{"formula": "trirutile magnesium antimonate", "case": "(100) face, 9.5 Å thick layer", "xc": "PET-OMat-S+D3(BJ) (machine-learned potential)", "E_surf [J/m²]": 1.54}
{"formula": "GeSi3", "sg": "R3m", "case": "(11-20) surface, 5.8 Å film, hydrogen-capped", "xc": "DFT-PBEsol", "electron affinity [eV]": 3.37}
{"formula": "monoclinic Zn₄S₃Se", "sg": "Cm", "xc": "PBE0@PBE", "calculated minimum vertical band gap [eV]": 3.745}
{"formula": "rhombohedral lithium hexafluoroarsenate", "sg": "R3̄", "case": "Sb-on-As substitution, 1-in-4 replacement", "xc": "DFT (r2SCAN)", "ΔE_sub [eV]": -1.40}
{"formula": "hexagonal manganese bismuth", "sg": "P6₃/mmc", "case": "(101̄0) face, 14.9 Å thick layer", "xc": "DFT-PBE", "N(E) within ~0.2 eV of EF [states/eV per atom]": 0.485, "spin polarization P close to the Fermi level [%]": -5.65, "maximum spin magnetic moment on a single atom [μ_B]": 3.530}
{"formula": "beta-Ge3N4", "sg": "P63/m", "xc": "PBE+D3", "calculated electronic band gap [eV]": 1.71}
{"formula": "tetragonal perovskite barium plumbate", "case": "(100) face, 6.0 Å thick layer", "xc": "DFT-PBEsol", "electron affinity [eV]": 4.65}
{"formula": "MnNiSeTe", "sg": "P3m1", "case": "(11-20) surface, 5.8 Å film", "xc": "DFT-PBE", "maximum spin magnetic moment on a single atom [μ_B]": 3.507}
{"formula": "monoclinic TiSnS₂Se₂", "sg": "P2/m", "case": "sheet, 2-layer slab", "xc": "PBE+D3(BJ)", "N(E) within ~0.2 eV of EF [states/eV per atom]": 0.227}
{"formula": "GaAlN₂", "case": "(100) film, t_film ≈ 10 Å, surface ∥ parent {11-20}_hex", "xc": "DFT-PBE", "electron affinity [eV]": 3.54}
{"formula": "hexagonal gallium(II) sulfide", "sg": "P6₃mc", "case": "sheet, 3-layer slab", "experiment": "GaS (beta-GaS, hexagonal layered, P63/mmc): band gap 2.44 eV (few layers, 10.3 nm, spectroscopic imaging ellipsometry)", "xc": "r2SCAN+rVV10", "calculated electronic band gap [eV]": 2.11}
{"formula": "monoclinic Y₂AlSi₂", "sg": "C2/m", "case": "neutral antisite Y on the Al sublattice, biaxially strained by +1.5% in the (001) plane, supercell of 35 atoms, pure-element chemical potentials", "xc": "DFT-PBEsol", "E_f [eV]": 0.70}
{"formula": "monoclinic ZrPtS₂Se₂", "sg": "Pm", "xc": "MACE-MPA-0+D3(BJ) (machine-learned potential)", "formation energy from the elements [eV/atom]": -0.88}
{"formula": "CsRbH2", "sg": "P4/mmm", "xc": "r2SCAN+D3(BJ)", "enthalpy of mixing ΔH_mix from the Fm3̄m end members CsH and RbH [meV atom⁻¹]": 13.72}
{"formula": "trigonal InGaAlP₃", "sg": "P3m1", "case": "neutral vacancy on the P sublattice (next to 3 Al and 1 Ga), 36-atom supercell", "xc": "r2SCAN+D3(BJ)", "remark": "doubtful", "total magnetization of the cell [μ_B]": 0.333, "maximum spin magnetic moment on a single atom [μ_B]": 0.030}
{"formula": "rhombohedral IGZO", "sg": "R3m", "case": "(112̄0) face, 4.9 Å thick layer", "xc": "r2SCAN+D3(BJ)", "remark": "doubtful: the cells may differ in a second way, such as a distortion that only some of them made, so their differences needn't come from the stated change", "ionization potential (IP) [eV]": 5.93}
{"formula": "hexagonal boron nitride", "sg": "P6̄m2", "case": "sheet, 2-layer slab", "experiment": "BN (cubic, F-43m): electron affinity -0.3 eV", "xc": "DFT (LDA)", "remark": "doubtful", "electron affinity [eV]": 2.03}
{"formula": "orthorhombic SnGe₃", "sg": "Fmm2", "case": "neutral vacancy on the Sn sublattice, 32-site supercell, μ_Sn at the Sn-rich limit", "xc": "DFT-PBEsol", "E_f [eV]": 2.26}
{"formula": "orthorhombic cadmium orthostannate", "sg": "Pbam", "case": "(010) face, 14.9 Å thick layer", "xc": "DFT-PBE", "electron affinity [eV]": 5.30}
{"formula": "trigonal Mg₄GeSiO₈", "sg": "P3m1", "xc": "MACE-MPA-0 (machine-learned potential)", "formation energy from the elements [eV/atom]": -2.67}
{"formula": "rhombohedral InScGa₂O₆", "sg": "R3", "xc": "DFT-PBEsol", "formation energy from the elements [eV/atom]": -2.24}
{"formula": "Ga4P2AsSb", "sg": "Amm2", "case": "Si substituting for As, 1 in 4", "xc": "DFT (r2SCAN)", "ΔE_sub [eV]": 1.33}
{"formula": "monoclinic AgAl", "sg": "Pm", "case": "Zn-on-Ag substitution (site 3 of 4), 25% Zn doping, +1.5% biaxial strain in the (001) plane", "xc": "WC", "remark": "doubtful: the k-mesh, or the interpolation on it, may be too coarse", "N(E) within ~0.4 eV of EF [states/eV per atom]": 0.342}
{"formula": "cubic LiTi₂S₄", "sg": "Fd3̄m", "case": "neutral vacancy on the Ti sublattice, 28-atom supercell, referenced to the pure elements", "xc": "DFT-PBE", "remark": "doubtful: it includes the strain energy of another functional's geometry", "E_f [eV]": 4.21}
{"formula": "monoclinic Sc₃InN₄", "sg": "C2/m", "case": "(010) face, 6.4 Å thick layer", "xc": "DFT-PBEsol", "electron affinity [eV]": 3.20}
{"formula": "brownmillerite barium indate", "case": "neutral vacancy on the In sublattice (6-fold site), 36-atom supercell, referenced to the pure elements", "xc": "DFT (LDA)", "remark": "doubtful: it includes the strain energy of another functional's geometry", "E_f [eV]": 8.10}
{"formula": "cubic Mg₃Cd", "sg": "Pm3̄m", "case": "(111) face, 12.5 Å thick layer", "xc": "DFT (LDA)", "WF [eV]": 4.03}
{"formula": "α-nickel monosulfide", "case": "Cu-on-Ni substitution, 16.7% Cu-doped", "xc": "DFT (r2SCAN)", "N(E) within ~0.4 eV of EF [states/eV per atom]": 0.682}
{"formula": "orthorhombic ZrTi₄N₅", "sg": "Immm", "case": "O-on-N substitution (site 1 of 3), 10% O-doped", "xc": "DFT (r2SCAN)", "unit cell dimension a [Å]": 3.051, "b-axis lattice constant [Å]": 4.349, "unit cell dimension c [Å]": 15.27, "average bond length at the dopant site (6 nearest neighbors) [Å]": 2.266, "volume change per atom [%]": 0.397}
{"formula": "Pt3NiAl6", "sg": "P3m1", "case": "(11-20) surface, 4.2 Å film", "xc": "DFT-PBEsol", "WF [eV]": 4.79}
{"formula": "monoclinic Cd₂Zn₃S₄Se", "sg": "Cm", "case": "neutral vacancy on the Cd sublattice (site 2 of 2), 30-atom supercell, referenced to the pure elements", "xc": "DFT-PBE", "E_f [eV]": 3.63}
{"formula": "tetragonal Fe₂Co₃Pt₃", "sg": "P4̄m2", "xc": "DFT-PBEsol", "unit cell dimension a [Å]": 3.690, "unit cell dimension c [Å]": 7.384}